With MS2, we obtain for 1T-TiSe2 (P-3m1) a heat of formation of -1.19 eV atom⁻¹.

Calculations on Heusler Ni2ZrSn with DFT-PBE yield a heat of formation of -0.50 eV atom⁻¹.

In experiments on MoSi2 (I4/mmm), the formation enthalpy is -132 kJ/mol (298 K, Knudsen effusion). With revPBE, we obtain for α-MoSi2 a heat of formation of -0.47 eV atom⁻¹.

Calculations on Bi2CdS4 (C2/m) with B3LYP yield a heat of formation of -0.45 eV atom⁻¹.

Calculations on B1 Fe2 O12 P3 (#176) with vdW-DF3-opt2 yield a heat of formation of -2.08 eV atom⁻¹.

In experiments on Mg2Ge (Fm-3m), the formation enthalpy is -115 kJ/mol (CaF2 type (C1), 298 K). Calculations on antifluorite Mg2Ge with r2SCAN-L yield a heat of formation of -0.33 eV atom⁻¹.

With LAK, we obtain for perovskite NaOsO3 a heat of formation of -1.57 eV atom⁻¹.

With vdW-DF-cx, we obtain for zero-dimensional perovskite Cs4PbBr6 (#167) a heat of formation of -1.63 eV atom⁻¹.

As measured, As2 U1 (P4/nmm) has a formation enthalpy of -252 kJ/mol (298 K). With PBE0, we obtain for As2 U1 (#129) a heat of formation of -1.11 eV atom⁻¹.

With r2SCAN-L, we obtain for MAX-phase V2GeC a heat of formation of -0.48 eV atom⁻¹.

Measurements on YF3 (Pnma) find a formation enthalpy of -1718 kJ/mol (at 298 K). With r2SCAN0, we obtain for orthorhombic YF3 a heat of formation of -4.61 eV atom⁻¹.

With HSE06+D3, we obtain for P1 S4 Tl3 (#62) a heat of formation of -0.47 eV atom⁻¹.

In experiments on Be2C (Fm-3m), the formation enthalpy is -27.96 kcal/mol (298.15 K). With LAK, we obtain for Be2C (Fm-3m) a heat of formation of -0.19 eV atom⁻¹.

Calculations on hexagonal Pd2Ge (#189) with optB86b-vdW yield a heat of formation of -0.54 eV atom⁻¹.

Calculations on KCu4AsS4 (P21) with BLYP (remark: it relaxed far from the starting structure) yield a heat of formation of -0.43 eV atom⁻¹.

Calculations on CsMnBr3 (P63/mmc) with optB88-vdW yield a heat of formation of -1.33 eV atom⁻¹.